Computed values

Mo3Fe(321) surface (space group Pm-3n, No. 223) by DFT-PBEsol => E_surf 3.26 J m-2
TcN (space group Pm-3m, No. 221) by DFT-HSE06 => calculated band gap 0.00 eV
Ti2TaS5 (space group C2/m, No. 12) by r2SCAN+rVV10 => calculated density 5.03 g cm⁻³, energy above the convex hull of competing phases 10 meV atom⁻¹, cohesive energy 5.70 eV per atom, Fermi-level density of states 0.43 per eV per atom
CuPt3CrS5 (space group C2/m) by r2SCAN+rVV10 => calculated density 7.92 g cm⁻³, energy above the convex hull of competing phases 58 meV atom⁻¹, cohesive energy 4.73 eV per atom
CoPd5Ge3 (space group Amm2, No. 38) by DFT-r2SCAN => maximum local moment m_max 1.45 μ_B, magnetization 0.12 T, Fermi-level spin polarization magnitude 38 %, E(lowest non-FM order) − E(FM) 39 meV per magnetic atom
MnZr3N5 (space group C2/m, No. 12) by r2SCAN+rVV10 => calculated band gap 0.00 eV
KAlSiSe4 (space group I222) by DFT-HSE06 => calculated smallest direct gap 3.36 eV
Co6B (space group Pbcm, No. 57) by DFT-r2SCAN => magnetization M 1.39 μ_B/atom
CoAgAs (space group P2_1/m, No. 11) by r2SCAN+rVV10 => enthalpy of formation -0.09 eV per atom
rutile-type SiO2 by PBE0 => volume 7.8 Å³/atom [experiment: volume 7.77 Å³/atom (300 K, diffraction)]
LiNbO3-type FeInO3 (space group R3c), transition: Néel by HSE06 fit to orders => Néel temperature in the mean-field approximation from a fit to HSE06 energies of magnetic configurations 568 K, Curie-Weiss temperature from HSE06 energy mapping -611 K, magnon band width W_mag (HSE06 fit to spin configurations) 59 meV, magnon speed from a fit to HSE06 energies of magnetic configurations 20.9 km/s
TiIr3O8 (space group P2, No. 3) by DFT-PBEsol => calculated band gap 0.00 eV
Y5Co22Al3 (space group Cmmm, No. 65) by DFT-r2SCAN => maximum local moment m_max 1.88 μ_B, magnetization 0.00 T, Fermi-level spin polarization magnitude 0.00 %, E(lowest non-FM order) − E(FM) -9 meV per magnetic atom
LaNiSi (space group P-6m2, No. 187) by DFT-r2SCAN => calculated band gap 0.00 eV [experiment: LaNiSi (I41md): band gap 0 eV (a metal, no gap)]
RhVS3 (space group R3c, No. 161) by r2SCAN+rVV10 => volume 16.7 Å³/atom
CaZrSe3 (space group Pnma, No. 62) by DFT-r2SCAN => volume 25.0 Å³/atom
CsZr2F9 (space group I4/mcm, No. 140) by r2SCAN+rVV10 => volume 17.6 Å³/atom
CaZnMnN2 (space group P3m1, No. 156) by DFT-r2SCAN => volume 12.5 Å³/atom
GeIrO3 (space group Pm, No. 6) by DFT-r2SCAN => enthalpy of formation -1.27 eV per atom
LiB2C5N(001) surface (space group Pnma, No. 62) by DFT-r2SCAN => IP 4.76 eV
ReTeS (space group F-43m) by r2SCAN+rVV10 => calculated density 8.97 g cm⁻³, energy above the convex hull of competing phases -26 meV atom⁻¹, cohesive energy 4.89 eV per atom
Mg2CoH7 (space group Fm-3m, No. 225) by DFT-r2SCAN => rigidity modulus 56 GPa, modulus of elasticity 138 GPa
Li2PtCu (space group Fm-3m), (111) surface by DFT-r2SCAN => E_surf 1.15 J m-2
Mg3V7Si5O20 (space group C2/m, No. 12) by r2SCAN+U => maximum local moment m_max 2.15 μ_B, magnetization 0.00 T, E(lowest non-FM order) − E(FM) -295 meV per magnetic atom
full-Heusler Ni2ZrSn, compare: mixture by PBEsol against the same mixture relaxed again => PBEsol energy relative to the mixture of competing phases 46 meV atom⁻¹
Fe24AsSe3S20 (space group Cmm2, No. 35) by DFT-r2SCAN => enthalpy of formation -0.50 eV per atom
LaCuAl(10-11) surface (space group P-62m, No. 189) by r2SCAN+rVV10 => work function 3.22 eV
ZrNbGe (space group I4/mmm, No. 139) by DFT-r2SCAN => volume 18.6 Å³/atom
Ni4Pd11ZnSe2 (space group P4/mmm, No. 123), double counting: fixed, bands: r2scan, kelvin: 600 by r2SCAN+DMFT at 600 K with a fixed double counting, paramagnetic => calculated paramagnetic-phase band gap from dynamical mean-field theory 0.0 eV
TlCu3ZnS3 (space group Pmm2) by DFT-r2SCAN => magnetization M 0.00 μ_B/atom
TiSi2N4 (space group R-3, No. 148) by DFT-r2SCAN => magnetization M 0.00 μ_B/atom
InSnO3 (space group R-3, No. 148) by DFT-r2SCAN => volume 15.1 Å³/atom